crystal; space group; functional; result; experiment
BaIrO3 (barium iridium trioxide); No. 221; MS2; unit cell dimension a 4.018 Å; a = 4.101 Å (diffraction)
NdB4; P4/mbm; r2SCAN+D3; "unit cell dimension a 7.213 Å; length of lattice vector c 4.105 Å"; a = 7.219, c = 4.102 Å (tetragonal)
fluorite thorium(IV) oxide; -; optB86b-vdW; unit cell dimension a 5.594 Å; a = 5.6 Å (fluorite, 298 K)
β-FeB; Pnma; DFT-PBEsol; "unit cell dimension a 5.314 Å; lattice parameter b 2.936 Å; length of lattice vector c 3.953 Å"; a = 5.51, b = 2.95, c = 4.06 Å (powder, room-temperature XRD, on the paper's own axes)
tetragonal cerium dicarbide; No. 139; MS2; "unit cell dimension a 3.792 Å; length of lattice vector c 6.379 Å"; a = 3.878, c = 6.488 Å
ZnBr2 (zinc(II) bromide); No. 142; MS2; "unit cell dimension a 12.044 Å; length of lattice vector c 21.318 Å"; a = 11.434, c = 21.8 Å
gamma-trigermanium tetranitride; -; RPBE; unit cell dimension a 8.367 Å; a = 8.213 Å (powder, X-ray diffraction)
NaCl-type lithium hydride; -; optB88-vdW; unit cell dimension a 4.003 Å; a = 4.08 Å (NaCl type, 298 K)
D8m pentavanadium trisilicide; -; B3LYP; "unit cell dimension a 9.388 Å; length of lattice vector c 4.724 Å"; a = 9.428, c = 4.756 Å (tetragonal, W5Si3 type, high-temperature phase)
C15 HoIr2; -; DFT-PBEsol; unit cell dimension a 7.467 Å; a = 7.49 Å (C15 Cu2Mg type)
Cd1 Cs1 Se3 Sm1; No. 63; vdW-DF2; "unit cell dimension a 4.469 Å; lattice parameter b 16.338 Å; length of lattice vector c 11.639 Å"; a = 4.3, b = 15.779, c = 11.201 Å (153 K, diffraction, on the paper's own axes)
9R-BaRuO3; R-3m; PBE+D3; "unit cell dimension a 5.739 Å; length of lattice vector c 21.692 Å"; a = 5.748, c = 21.578 Å (9-layer polytype, synchrotron X-ray powder diffraction)
antifluorite dilithium selenide; No. 225; revPBE; unit cell dimension a 6.081 Å; a = 6.002 Å (antifluorite)
Fe1 Ge3 K2 Se8; No. 4; DFT (r2SCAN); "unit cell dimension a 7.480 Å; lattice parameter b 12.611 Å; length of lattice vector c 17.708 Å; β 97.17 deg"; -
Cs2HgCl4 (caesium tetrachloromercurate); No. 62; r2SCANh; "unit cell dimension a 9.926 Å; lattice parameter b 7.551 Å; length of lattice vector c 13.696 Å"; a = 9.82, b = 7.607, c = 13.422 Å (orthorhombic, 300 K, powder XRD, on the paper's own axes)
cadmium thiochromite thiospinel; -; vdW-DF-cx; unit cell dimension a 10.196 Å; a = 10.21 Å (spinel)
K2 S5 Sn2; No. 15; rVV10; "unit cell dimension a 11.228 Å; lattice parameter b 7.724 Å; length of lattice vector c 11.728 Å; β 107.77 deg"; -
La1 P12 Ru4; No. 204; revPBE+D3; unit cell dimension a 7.971 Å; a = 8.06 Å (filled skutterudite)
In3 La1; No. 221; BLYP; unit cell dimension a 4.925 Å; a = 4.732 Å
Ca2 O7 Si2 Zn1; No. 113; BLYP; "unit cell dimension a 7.963 Å; length of lattice vector c 5.104 Å"; a = 7.85, c = 5 Å (hardystonite, X-ray diffraction)
Heusler Ni2NbAl; -; HSE06+D3; unit cell dimension a 5.854 Å; a = 5.97 Å
Co2 Sc1; No. 227; DFT (r2SCAN); unit cell dimension a 6.889 Å; a = 6.921 Å (C15 Cu2Mg type)
anglesite (plumbous sulfate); No. 62; RPBE; "unit cell dimension a 9.018 Å; lattice parameter b 5.757 Å; length of lattice vector c 7.352 Å"; a = 8.48 Å (synchrotron powder XRD, on the paper's own axes)
bcc elemental potassium; -; hybrid DFT (HSE06); unit cell dimension a 5.324 Å; a = 5.225 Å